r2SCAN predicts that a trigonal C1 Ge5 Si2(112̄0) slab [#156] (7.5 Å film) has an ionization energy of 5.10 eV. LDA gives a (001) film of TiSi (about 10 Å thick) a density of states within about 0.2 eV of the Fermi level of 0.853 states/eV per atom. rSCAN gives L12 Pd3Pt [Pm-3m] a density of states within about 0.4 eV of the Fermi level of 1.476 states/eV per atom. Experimentally, undoped N4 Sn3 (Fd-3m) has a band gap of 1.6 eV (powder, soft X-ray absorption and emission spectroscopy). r2SCAN gives the point defect Sb_Sn (4-fold site) in tetragonal N4 Sn3 [#141] (1 in 12) a theoretical widest gap near the Fermi level of 0.406 eV and a theoretical gap between filled and empty levels of 0.000 eV. MACE-MPA-0+D3(BJ) (machine-learned potential) predicts that the point defect Sb_As (q = 0) in orthorhombic Al3 As1 Sb2 [#44] (30-atom cell, from the pure elements) has a formation energy of 0.65 eV. SevenNet-l3i5 (machine-learned potential) gives TiGeSi2N4O2 [P1] a volume of 13.4 Å³ per atom. Stillinger-Weber (force field) gives rhombohedral ordered ZnSe₀.₄Te₀.₆ [#160] a volume of 26.1 Å³ per atom. PBE gives the point defect S_N (next to 6 Sc) in cubic ordered Sc₀.₇₅Al₀.₂₅N [#221] (1 in 16) a substitution energy of 2.06 eV.